First-principles data

compound, symmetry, case, theory, remark, result, observed
monoclinic Ag₂CdSiSe₂Te₂, "C2, #5", "point defect Ga_Si, 1 in 4", PBEsol+D3(BJ), -, calculated largest eigenvalue gap in the neighborhood of the Fermi level 0.401 eV; calculated gap between the highest occupied and lowest unoccupied levels 0.000 eV, -
monoclinic InGa₂Sb₃, "Cc, #9", "point defect Ti_Ga (site 1 of 2), 1 in 12", B3LYP, -, calculated largest eigenvalue gap in the neighborhood of the Fermi level 0.544 eV; calculated gap between the highest occupied and lowest unoccupied levels 0.544 eV; total magnetization of the cell 1 μB; largest local magnetic moment (spin contribution) 0.975 μB, -
BeP2, C2/c, -, DD-RSH-CAM, -, calculated largest eigenvalue gap in the neighborhood of the Fermi level 1.547 eV; calculated gap between the highest occupied and lowest unoccupied levels 1.547 eV, -
eulytite (bismuth orthosilicate), -, -, r2SCAN+SOC, -, calculated largest eigenvalue gap in the neighborhood of the Fermi level 4.156 eV; calculated gap between the highest occupied and lowest unoccupied levels 4.156 eV, "optical gap = 4.35 eV (single crystal, transmission cut-off wavelength)"
α-arsenic telluride, "C2/m, #12", "point defect Be_As (6-fold site), 5% Be", HSE06 hybrid DFT, -, calculated largest eigenvalue gap in the neighborhood of the Fermi level 0.777 eV; calculated gap between the highest occupied and lowest unoccupied levels 0.000 eV, undoped As2Te3 (C2/m): band gap = 1.0 eV (298 K)
Ca2SbAt, R-3m, -, LMBJ, -, calculated largest eigenvalue gap in the neighborhood of the Fermi level 1.744 eV; calculated gap between the highest occupied and lowest unoccupied levels 1.744 eV, -
trigonal In₆Se₅S, "P3m1, #156", "point defect Cl_S, 1 in 4", r2SCAN+rVV10, "doubtful: the moment doesn't fit the electron count, so bands are partly filled on this k-mesh", calculated largest eigenvalue gap in the neighborhood of the Fermi level 0.641 eV; calculated gap between the highest occupied and lowest unoccupied levels 0.000 eV, -
monoclinic Cd₃Ga₂GeO₈, "Cm, #8", -, r2SCAN+rVV10, -, calculated largest eigenvalue gap in the neighborhood of the Fermi level 1.020 eV; calculated gap between the highest occupied and lowest unoccupied levels 1.020 eV, -